{"formula": "Ti₃Sn", "sg": "Pm3̄m, No. 221", "case": "(111) surface plane, 7.2-Å-thick slab", "xc": "revPBE", "remark": "doubtful: it includes the strain energy of another functional's geometry", "surface energy [J/m²]": 1.42}
{"formula": "LiLaVO4", "sg": "P4/nmm", "case": "(100) surface, 3.8 Å film", "xc": "DFT (r2SCAN)", "calculated bandgap [eV]": 0.00}
{"formula": "Zr₂S₂SeTe", "sg": "Pm, No. 6", "case": "two-dimensional crystal, 1L", "xc": "WC", "remark": "doubtful", "electron work function [eV]": 4.90}
{"formula": "W₂SSe₃", "sg": "P2₁/m, No. 11", "xc": "PBE+D3(BJ)", "lattice constant a [angstrom]": 5.623, "b-axis lattice constant [angstrom]": 3.248, "c [angstrom]": 12.68, "crystal density [g/cc]": 9.128, "avg. NN distance rNN [angstrom]": 2.472, "conventional-cell β [deg]": 90.44}
{"formula": "Zn3SSeTe", "sg": "P3m1", "xc": "Stillinger-Weber (force field)", "Voigt–Reuss–Hill shear modulus [GPa]": 36.49, "modulus of elasticity (Hill average) [GPa]": 96.60, "elastic stiffness constant C11 [GPa]": 163.2, "elastic stiffness constant C12 [GPa]": 77.50, "elastic stiffness constant C13 [GPa]": 56.72, "elastic stiffness constant C33 [GPa]": 126.1}
{"formula": "InGaSe₂", "sg": "P3̄m1, No. 164", "xc": "DFT (LDA)", "Voigt–Reuss–Hill shear modulus [GPa]": 16.13, "modulus of elasticity (Hill average) [GPa]": 41.04, "elastic stiffness constant C11 [GPa]": 83.19, "elastic stiffness constant C12 [GPa]": 25.23, "elastic stiffness constant C13 [GPa]": 11.76}
{"formula": "γ-cuprous iodide", "sg": "F4̄3m, No. 216", "case": "(110) surface plane, 6.3-Å-thick slab", "xc": "DFT-PBEsol", "avg. NN distance rNN [angstrom]": 2.541, "slab thickness between the outermost nuclei [angstrom]": 4.674, "smallest interatomic separation [angstrom]": 2.517}
{"formula": "Si₄GeC₃", "sg": "P4̄3m, No. 215", "case": "neutral interstitial carbon (Cᵢ), simulation box of 32 atoms", "xc": "DFT-PBE", "average DOS within approximately ±0.4 eV of the Fermi level [states/eV per atom]": 0.046}
{"formula": "WMoSi₄", "case": "film with its surfaces parallel to the (100) planes, film thickness ca. 8 Å, Miller indices {001} in the underlying tetragonal lattice, Al substitution at the outermost Si positions", "xc": "DFT-PBE", "average DOS within approximately ±0.2 eV of the Fermi level [states/eV per atom]": 0.770}
{"formula": "Ta₃Ti", "sg": "Fm3̄m, No. 225", "xc": "DFT (LDA)", "average DOS within approximately ±0.4 eV of the Fermi level [states/eV per atom]": 1.608}
{"formula": "sodium bismuth sulfide", "sg": "Fdd2, No. 43", "case": "(100) surface plane, 10.2-Å-thick slab", "xc": "DFT (r2SCAN)", "remark": "doubtful: it includes the strain energy of another functional's geometry", "surface energy [J/m²]": 0.57}
{"formula": "WMoS3Te", "sg": "P3m1", "case": "neutral S vacancy (site 1 of 3), 24-atom cell", "xc": "PBE+D3(BJ)", "remark": "doubtful", "total spin moment per cell [μB]": 0.122, "highest spin moment of any atom [μB]": 0.037}
{"formula": "InAlN2", "sg": "P3m1", "case": "(11-20) surface, 6.6 Å film", "xc": "PBE+D3", "calculated bandgap [eV]": 1.22, "measured": "Al0.5In0.5N (alloy, wurtzite, P63mc): optical gap = 2.56 eV (film, sputtered on sapphire, degenerate n-type 10^20-10^21 cm-3, Burstein-Moss shifted)"}
{"formula": "white tin (tin)", "xc": "revPBE", "average DOS within approximately ±0.4 eV of the Fermi level [states/eV per atom]": 0.468}
{"formula": "tetragonal perovskite sodium tantalum oxide", "xc": "DFT (LDA)", "V/N [Å3/atom]": 11.6, "measured": "NaTaO3 (Pnma): volume = 12.54 Å³/atom (diffraction)"}
{"formula": "MgCd3HgTe5", "sg": "Imm2", "case": "neutral Cd vacancy (site 2 of 3), 30-atom cell", "xc": "r2SCAN+D3(BJ)-ATM", "remark": "doubtful: the moment doesn't fit the electron count, so bands are partly filled on this k-mesh", "total spin moment per cell [μB]": 1.19, "highest spin moment of any atom [μB]": 0.119}
{"formula": "InAsCrO₆", "sg": "P312, No. 149", "xc": "MACE-MPA-0 (machine-learned potential)", "elastic-constant Debye temperature TD [K]": 535.5}
{"formula": "Sn₄S₇Te", "sg": "R3m, No. 160", "case": "neutral interstitial tin (Snᵢ), relative to the pure elements, supercell of 24 atoms", "xc": "PW91", "remark": "doubtful: it includes the strain energy of another functional's geometry", "defect formation energy [eV]": 0.30}
{"formula": "Zr3Ti4PdSi8", "sg": "Pm", "case": "Sc substituting for Ti (site 1 of 4), 25% Sc", "xc": "DFT-PBE", "lattice constant a [angstrom]": 8.549, "b-axis lattice constant [angstrom]": 3.712, "c [angstrom]": 8.659, "doped-site bond distance d_avg, averaged over the 7 nearest neighbours [angstrom]": 2.751, "volumetric strain based on volume per atom [%]": 2.179}
{"formula": "Sr₂PbSnO₆", "sg": "C2/m, No. 12", "xc": "GW (G0W0 from PBE)", "calculated bandgap [eV]": 1.46}
{"formula": "GaAl₂N₃", "sg": "Cm, No. 8", "case": "substitutional germanium impurity at the aluminum site (Ge_Al) (site 2 of 4), 1/8 substitution", "xc": "PET-OMat-S (machine-learned potential)", "ΔE_sub [eV]": 3.68}
{"formula": "Si4Ge3Sn", "sg": "P3m1", "case": "B substituting for Si (next to 4 Si), 1 in 16", "xc": "DFT-PBEsol", "calculated gap between the highest occupied and lowest unoccupied levels [eV]": 0.000}
{"formula": "VW₂Ge₂Si₄", "sg": "Fmmm, No. 69", "xc": "DFT-PBE", "average DOS within approximately ±0.2 eV of the Fermi level [states/eV per atom]": 0.349, "Voigt–Reuss–Hill shear modulus [GPa]": 150.0, "modulus of elasticity (Hill average) [GPa]": 356.2, "VRH Poisson's ratio": 0.187, "vL (polycrystal) [km s⁻¹]": 6.621, "aggregate shear-wave velocity VS [km s⁻¹]": 4.107}
{"formula": "TaWSi₄", "sg": "P1̄, No. 2", "xc": "DFT (LDA)", "average DOS within approximately ±0.4 eV of the Fermi level [states/eV per atom]": 0.235}
{"formula": "monoclinic HfO2", "sg": "P21/c", "case": "neutral O vacancy (3-fold site), 24-atom cell", "xc": "DFT (LDA)", "calculated maximum gap around the Fermi energy [eV]": 2.894, "calculated gap between the highest occupied and lowest unoccupied levels [eV]": 0.791, "measured": "undoped HfO2 (monoclinic, P21/c): band gap = 5.7 eV"}
{"formula": "In₂GaN₃", "sg": "Pm, No. 6", "case": "neutral interstitial gallium (Gaᵢ), simulation box of 24 atoms", "xc": "DFT-PBEsol", "largest displacement of a host atom [angstrom]": 2.010}
{"formula": "Mg₄ZnO₅", "sg": "Immm, No. 71", "case": "substitutional fluorine impurity at the oxygen site (F_O) (site 1 of 3), 1/25 substitution", "xc": "DFT (r2SCAN)", "calculated maximum gap around the Fermi energy [eV]": 3.684, "calculated gap between the highest occupied and lowest unoccupied levels [eV]": 0.000}
{"formula": "zinc silicon nitride", "sg": "R3̄m, No. 166", "case": "(112̄0) surface plane, 8.5-Å-thick slab", "xc": "revPBE+D3(BJ)", "remark": "doubtful: it includes the strain energy of another functional's geometry", "surface energy [J/m²]": 3.15}
{"formula": "In₂Ga", "sg": "I4/mmm, No. 139", "case": "(001) surface plane, 18.9-Å-thick slab", "xc": "r2SCAN+D3(BJ)", "electron work function [eV]": 4.16}
{"formula": "Ga₄Al₂N₅P", "sg": "P3m1, No. 156", "case": "neutral gallium vacancy (V_Ga) (site 4 of 4), simulation box of 36 atoms", "xc": "DFT-PBEsol", "remark": "doubtful", "average DOS within approximately ±0.4 eV of the Fermi level [states/eV per atom]": 0.182}
{"formula": "TaVN₂", "sg": "Imm2, No. 44", "xc": "DFT-PBEsol", "remark": "doubtful: it includes the strain energy of another functional's geometry", "E_form [eV per atom]": -1.56}
{"formula": "zinc(II) selenide", "sg": "P4/nmm, No. 129", "case": "two-dimensional crystal, 1L", "xc": "PBE+D3", "calculated minimum direct band gap [eV]": 2.376, "measured": "bulk ZnSe (zincblende, F-43m): band gap = 2.67 eV"}